According to PET-OMAD-S (machine-learned potential), CdS₃TeZn₃ (Cm) (uniaxially strained by +3% along [100]) (remark: without LO-TO splitting) has a highest optical phonon frequency at Γ of 297 cm-1.

According to SOGGA, Au₂BaIn₂ (I4/mmm) (remark: without LO-TO splitting) has a highest optical phonon frequency at Γ of 143 cm-1.

According to HSE06, KLiSe₄TaTl (I222) (remark: without LO-TO splitting) has a highest optical phonon frequency at Γ of 288 cm-1.

According to r2SCAN+D3(BJ), CaCu₂S₄Si (I4̄2m) (remark: without LO-TO splitting) has a highest optical phonon frequency at Γ of 529 cm-1.

According to MACE-MPA-0 (machine-learned potential), Ag2TeI4 (I4/m) (+1.6% biaxial strain in the (100) plane, other dimensions held) (remark: without LO-TO splitting) has a highest optical phonon frequency at Γ of 130 cm-1.

According to PBEsol, AlB₂P₃ (P3m1) (uniaxially strained by +1.5% along [0001]) (remark: without LO-TO splitting) has a highest optical phonon frequency at Γ of 731 cm-1.

According to rVV10, AlCl₅H₂ (P1) (remark: without LO-TO splitting) has a highest optical phonon frequency at Γ of 2654 cm-1.

At the r2SCAN level, O₆PbV₂ (C2/m) (remark: without LO-TO splitting) shows a highest optical phonon frequency at Γ of 977 cm-1.

According to HSE06, Cl₄FeLi (I4̄) (remark: doubtful: it relaxed to a cell whose proportions differ from the given one's by over 8%; without LO-TO splitting) has a highest optical phonon frequency at Γ of 375 cm-1.

According to r2SCAN, InN₃Sc₂ (P3̄m1) (uniaxially strained by +0.5% along [0001]) (remark: without LO-TO splitting) has a highest optical phonon frequency at Γ of 630 cm-1.

According to SevenNet-0 (machine-learned potential), AlAs₄Ga₅P₂ (R3) (uniaxially strained by +1.2% along [11̄00]) (remark: without LO-TO splitting) has a highest optical phonon frequency at Γ of 364 cm-1.

At the PBEsol level, Ba3Al2MoO9 (P-3m1) (remark: without LO-TO splitting) shows a highest optical phonon frequency at Γ of 740 cm-1.

According to rigid-ion Morse (force field), orthorhombic GdO₃Sc (-3% uniaxial deformation along [001], cell otherwise fixed) (remark: without LO-TO splitting) has a highest optical phonon frequency at Γ of 768 cm-1. In the lab, unstrained GdO3Sc (Pnma) shows a highest zone-centre phonon of 669 cm⁻¹ (single crystal, polarized Raman scattering at room temperature).

According to PBEsol, AgNbRu (P6₃/mmc) (using the NbCuAg cell parameters) (remark: without LO-TO splitting) has a highest optical phonon frequency at Γ of 283 cm-1.

According to r2SCAN, Ag₂InMgZr₈ (I4/mmm) (using the MgInZr₈Cu₂ cell parameters) (remark: without LO-TO splitting) has a highest optical phonon frequency at Γ of 280 cm-1.

According to PBEsol, Ta₂W₃ (R3̄m) (remark: without LO-TO splitting) has a highest optical phonon frequency at Γ of 203 cm-1.